Simulation summary

| formula | symmetry | system | theory | remark | result | observed |
|---|---|---|---|---|---|---|
| Fe2Zn4GeSi | P-3m1 | - | PBE | - | maximum site-projected spin moment 2.250 Bohr magnetons | - |
| Ni4SiGe3 | Pmn2_1 | under uniaxial strain of +2% in the [001] direction | LDA | - | N(E) within ~0.4 eV of EF 0.300 states/eV per atom; ΔE vs. the undeformed cell 2.306 meV per atom; axial stress under uniaxial loading (tensile positive) 2.752 GPa | - |
| Cs2Nb2I3Br3 | Amm2 | (001) biaxial strain, ε = -1% | LDA | - | calculated electronic band gap 0.7 eV | - |
| Co2Ni3Si10 | I4/mmm | -1.5% biaxial strain in the (001) plane | PBEsol | - | N(E) within ~0.4 eV of EF 0.203 states/eV per atom; ΔE vs. the undeformed cell 4.194 meV per atom; ⟨σ∥⟩ (tension positive) -3.506 GPa | - |
| Se3Cl2 | P2_1/c | under uniaxial strain of -2.4% in the [100] direction | HSE06@PBE | - | calculated electronic band gap 2.3 eV | - |
| 21R-SiC | - | (0001) biaxial strain, ε = +3.6% | EDIP (force field) | - | average volume per atom 11 Å3/atom | unstrained SiC (P3m1): volume 10.34 Å³/atom (diffraction) |
| Ge2Si | Imm2 | at a pressure of 8 GPa | PET-MAD-S 1.6 (machine-learned potential) | without LO-TO splitting | highest optical phonon frequency at Γ 449 cm⁻¹ | - |
| HfZr | Pm-3m | at a pressure of 3 GPa | PBE | - | average volume per atom 22 Å3/atom | - |
| In2GaNAs2 | P3m1 | - | PET-OMAD-S (machine-learned potential) | - | average volume per atom 22 Å3/atom | - |
| Co2NiAg | Pmm2 | - | PBE | - | total magnetic moment per atom 1.0 μB/atom | - |
| Ti3Pd4NiSi8 | Pm | under uniaxial strain of -1.5% in the [100] direction | PBE | - | average volume per atom 15 Å3/atom | - |
| Pd3PtNiSi5 | P4mm | - | PET-OMat-S (machine-learned potential) | - | lowest optical-branch frequency at the BZ center (negative for an imaginary mode) 23.63 cm⁻¹ | - |
| TiMo3Se4Te4 | P3m1 | biaxially strained by +2% in the (0001) plane, cell otherwise fixed | SCAN | - | N(E) within ~0.4 eV of EF 0.282 states/eV per atom | - |
| alpha-quartz-type GaAsO4 | P3121 | -1.6% uniaxial strain along [11-20] | PBEsol | - | ΔE vs. the undeformed cell 0.572 meV per atom; axial stress under uniaxial loading (tensile positive) -0.605 GPa | - |
| Al2AsSb | R3m | - | RPBE | - | average volume per atom 27 Å3/atom | - |
| rock-salt TaC | - | under uniaxial strain of +3% in the [001] direction | r2SCAN | - | N(E) within ~0.2 eV of EF 0.311 states/eV per atom; ⟨vF⟩ 9.713 10⁵ m/s; axial stress under uniaxial loading (tensile positive) 18.84 GPa | - |